Cd$_2$Se$_5$Zn$_3$ [I$\bar{4}$m2] / hybrid DFT (HSE06) / theoretical smallest direct gap: 1.846 eV / hole mass (harmonic mean over directions): 0.299 m_e
Cl$_6$InNa$_3$ [R3], 1 GPa / DFT (r2SCAN) / theoretical smallest direct gap: 4.434 eV
α-tellurium dioxide, uniaxial strain ε = -2% along [001] / hybrid DFT (HSE06) / theoretical smallest direct gap: 4.194 eV [measured: unstrained TeO2 (alpha-TeO2 (paratellurite), P41212): smallest direct gap 3.79 eV (powder, diffuse reflectance spectroscopy)]
Ga$_3$In$_3$P$_2$Sb$_4$ [Cm], (001) plane strained biaxially by -3% / PBE0 / theoretical smallest direct gap: 0.836 eV
BaHfS4 [C2/c] / PBEsol0 / theoretical smallest direct gap: 3.629 eV
Mg2YSbO6 [R3] / DD-PBE0 / theoretical smallest direct gap: 6.330 eV
Br$_3$InK [R3], keeping the KInCl$_3$ lattice / hybrid DFT (HSE06) / theoretical smallest direct gap: 2.163 eV / hole mass (harmonic mean over directions): 0.883 m_e
As$_2$Ge$_2$Mg$_2$PSb [P1], keeping the Mg$_2$Sn$_2$SbPAs$_2$ lattice / hybrid DFT (HSE06) / theoretical smallest direct gap: 0.780 eV
Al$_4$Ga$_2$P$_3$Sb$_3$ [P$\bar{4}$m2], (001) plane strained biaxially by -1.2% / hybrid DFT (HSE06) / theoretical smallest direct gap: 1.143 eV / hole mass (harmonic mean over directions): 0.220 m_e / energy relative to the unstrained cell: 2.757 meV/atom / mean in-plane stress, positive in tension: -1.425 GPa
C$_2$H$_6$Hg [P2$_1$/c] / GW (G0W0@HSE06) / theoretical smallest direct gap: 6.609 eV
AlBrI$_2$ [P$\bar{1}$], 4 GPa / PBEsol+D3(BJ) / theoretical smallest direct gap: 2.639 eV
C20H14N2O8 [P-1] / DD-RSH-CAM / theoretical smallest direct gap: 4.025 eV
AlGa$_2$P$_3$ [Cm], 3 GPa / WC / theoretical smallest direct gap: 1.538 eV
Cu$_2$GaInS$_4$ [I$\bar{4}$2m] / hybrid DFT (HSE06) / theoretical smallest direct gap: 1.466 eV / median energy of the optical transitions: 6.349 eV
Al$_2$As$_3$B [Imm2] / hybrid DFT (HSE06) / theoretical smallest direct gap: 1.750 eV
RbMgCuTe2 [I-4m2], +3% uniaxial strain along [110], other dimensions held / hybrid DFT (HSE06) / theoretical smallest direct gap: 2.535 eV / energy relative to the unstrained cell: 2.668 meV/atom / uniaxial stress, positive in tension: 1.002 GPa
Ba$_2$LaO$_6$Ta [R$\bar{3}$], uniaxial strain ε = +1.5% along [1$\bar{1}$00] / RS-DDH / theoretical smallest direct gap: 5.636 eV
hexagonal GST-147, +4.5% shear deformation between [11$\bar{2}$0] and [1$\bar{1}$00] / hybrid DFT (HSE06) / theoretical smallest direct gap: 0.342 eV
Tl$_2$S$_5$ (thallium pentasulfide) [C2/m], keeping the Tl$_2$Se$_5$ lattice / OFR2 / theoretical smallest direct gap: 0.940 eV
C$_3$IrNP$_2$Sr$_3$ [Pm] / DFT (PBEsol) / theoretical smallest direct gap: 0.507 eV
BaF$_{10}$Sc$_2$Sr [C2] / sX-LDA / theoretical smallest direct gap: 9.102 eV
BaGe$_2$O$_5$ (barium digermanate) [C2/m] / DFT (PBEsol) / theoretical smallest direct gap: 2.313 eV
Li$_6$UO$_6$ (hexalithium uranate) [R$\bar{3}$m], (0001) plane strained biaxially by +3% / PBEsol+U+SOC / theoretical smallest direct gap: 2.814 eV
H$_2$PbSr$_3$ [Cmcm] / hybrid DFT (HSE06) / theoretical smallest direct gap: 0.504 eV / hole mass (harmonic mean over directions): 0.428 m_e / shear modulus (Hill average): 19.33 GPa / Young's modulus (Hill average): 47.08 GPa / Poisson's ratio (Hill average): 0.218 / longitudinal speed of sound in a polycrystal: 3.363 km/s